Computed values

Task: estimate the GW (G0W0@PBE) result for MgBr2 (P-3m1) (same cell size and shape as MgCl2).
Answer: calculated minimum vertical band gap 6.896 eV

Task: estimate the PET-OMat-S (machine-learned potential) result for TaNb2AsO10 (Pm).
Answer: frequency of the lowest Γ-point optical mode (negative values denote imaginary frequencies) 34.91 cm^-1

Q: What does r²SCAN give for SnWO5 (Pmn21) ((010) plane strained biaxially by -4.5%, remaining dimensions unchanged) (remark: doubtful)?
A: The ΔE vs. the undeformed cell is 91.85 meV per atom.

Task: estimate the GGA-PBE result for Ge3Si5C4 (Pm) (pressure: 5 GPa).
Answer: a-axis lattice constant 4.847 angstrom, b 2.926 angstrom, c-axis length 11.21 angstrom, ρ 4.248 g cm⁻³, average nearest-neighbour interatomic distance 1.918 angstrom and shortest bond length from Si to its first coordination sphere 1.836 angstrom

Task: estimate the HSE06@PBE result for HfSiO4 (P21).
Answer: calculated minimum vertical band gap 6.416 eV

Q: What does HSE give for Zn2GeHfO6 (R3) (+0.8% biaxial strain in the (0001) plane)?
A: The calculated minimum vertical band gap is 4.695 eV.

Task: estimate the PBE+D4 result for NaLiC2 (Imm2) ((010) plane strained biaxially by +3%, remaining dimensions unchanged).
Answer: mh* (harmonic average over directions) 1.748 m_0, ΔE vs. the undeformed cell 4.629 meV per atom and avg. in-plane stress (+ = tension) 1.454 GPa

Task: estimate the MACE-MPA-0 (machine-learned potential) result for Hf2CO (R-3m).
Answer: volume 12.2 A^3/atom

Task: estimate the rSCAN result for K3MoF6 (Fm-3m) (pressure: 15 GPa).
Answer: net magnetic moment μ 0.30 Bohr magnetons per atom

Task: estimate the GGA-PBE result for Bi2FeAlO6 (R3) (remark: doubtful).
Answer: electron effective mass m* 7.55 m_0

Q: What does GGA-PBE give for Lu3Mn6Sb2 (Im-3m)?
A: The highest spin magnetic moment among all atomic sites is 2.930 μB.

Task: estimate the SevenNet-l3i5 (machine-learned potential) result for SiO2 (I41/amd).
Answer: volume 8.8 A^3/atom
Experimentally, SiO2 (P3121) has a volume of 12.58 Å³/atom (diffraction).

Task: estimate the GGA-PBE result for an isolated sheet of W2Se3S (under an in-plane biaxial strain of +2.4%).
Answer: average nearest-neighbour interatomic distance 2.500 angstrom, vertical distance between the top and bottom atoms 3.359 angstrom, shortest bond length from W to its first coordination sphere 2.432 angstrom and longest W–X distance (X = first-shell neighbor) 2.576 angstrom

Task: estimate the GGA-PBEsol result for BeHg2S2Se (P3m1).
Answer: E_form -0.36 eV per atom

Q: What does GGA-PBEsol give for In3Ga (Cmmm) (remark: without LO-TO splitting)?
A: The maximum zone-center phonon frequency (no LO-TO splitting) is 140 cm^-1.

Task: estimate the HSE06@PBE result for Zn3SSe2 (P3m1).
Answer: calculated minimum vertical band gap 2.507 eV

Task: estimate the HSE06@PBE result for LuNbO4 (P2/c) ((001) biaxial strain, ε = -0.75%).
Answer: calculated Eg 5.50 eV

Task: estimate the GGA-PBE result for an isolated sheet of MgCdBr4.
Answer: electron affinity 3.86 eV

Q: What does MACE-MPA-0+D3(BJ) (machine-learned potential) give for Li2TaNbO6 (C2) (under uniaxial strain of -1% in the [010] direction)?
A: The ΔE vs. the undeformed cell is 0.589 meV per atom and the tension-positive uniaxial stress is -1.604 GPa.

Task: estimate the PBE+D3(BJ) result for LiAuClI (Pmm2).
Answer: ρ 5.785 g cm⁻³, average nearest-neighbour interatomic distance 2.516 angstrom, a-axis lattice constant 4.326 angstrom, b 4.647 angstrom, c-axis length 5.230 angstrom and mean bond length between the Li site and its 8 nearest neighbours 3.211 angstrom

Q: What does MACE-MPA-0 (machine-learned potential) give for TiMoAl (F-43m)?
A: The frequency of the lowest Γ-point optical mode (negative values denote imaginary frequencies) is 142.5 cm^-1.

Q: What does GGA-PBEsol give for VTa2NbC4 (Pmm2) (under uniaxial strain of -2.25% in the [100] direction)?
A: The ΔE vs. the undeformed cell is 8.462 meV per atom and the tension-positive uniaxial stress is -11.34 GPa.

Task: estimate the r²SCAN result for Pd3Co3GeSi2 (P-6) (ISPIN = 1) (remark: doubtful).
Answer: mean density of states in a window of roughly ±0.4 eV centred on EF 0.914 states/eV per atom

Task: estimate the GGA-PBEsol result for epsilon-Au3In (under uniaxial strain of +1.6% in the [100] direction).
Answer: longest In–X distance (X = first-shell neighbor) 2.967 angstrom and strain averaged over the two transverse directions -0.710 %